Calculated properties

When ZnCN2 (I-42d) is measured, the band gap is 4.32 eV (indirect gap). With DD-RSH-CAM with spin-orbit coupling, we obtain for ZnCN2 (zinc cyanamide) (I-42d) a calculated band gap Eg of 6.28 eV.

Calculations on BeAg2GeO4 (Pc) with HSE06 yield a calculated band gap Eg of 2.32 eV.

Measurements on Tl4PbSe3 (tetragonal, P4/ncc) find a band gap of 0.34 eV (single crystal, ellipsometry / UV-vis diffuse reflectance). With r2SCAN+rVV10, we obtain for Tl4PbSe3 (I4/mcm) (remark: without spin-orbit coupling) a calculated band gap Eg of 0.06 eV.

With r2SCAN+U, we obtain for MgCoZrP3O12 (R3c) a calculated band gap Eg of 1.50 eV.

Calculations on BiCa2F (P2_1/c) with r²SCAN yield a calculated band gap Eg of 1.53 eV.

Calculations on ZnKAs (P-6m2) with r2SCAN+rVV10 yield a calculated band gap Eg of 0.75 eV.

Calculations on LaKO2 (R-3m) with HSEsol yield a calculated band gap Eg of 5.14 eV.

Experimentally, NbO2 (I41/a) has a band gap of 0.88 eV. With r2SCANh, we obtain for α-niobium dioxide (I4_1/a) a calculated band gap Eg of 1.38 eV.

Calculations on GaLu3O6 (R-3) with HSE06 yield a calculated band gap Eg of 5.63 eV.

With HSE06, we obtain for CaV2O6 (calcium metavanadate) (Pbcn) a calculated band gap Eg of 3.83 eV.

Calculations on Ba3Si2As4 (C2/c) with DD-RSH-CAM with spin-orbit coupling yield a calculated band gap Eg of 1.45 eV.

With r²SCAN, we obtain for CaSc2O4 (calcium scandate) (Pnma) a calculated band gap Eg of 4.03 eV.

With HSE06, we obtain for NbCe6O12 (R-3) a calculated band gap Eg of 0.00 eV.

With HSE06, we obtain for CdSiN2 (Pna2_1) a calculated band gap Eg of 2.85 eV.

Calculations on Sr6YGaB6O18 (R-3) with DD-RSH-CAM with spin-orbit coupling yield a calculated band gap Eg of 8.59 eV.

Measurements on LiInTe2 (I-42d) find a band gap of 1.5 eV (tetragonal, direct). With r²SCAN, we obtain for chalcopyrite lithium indium telluride a calculated band gap Eg of 1.91 eV.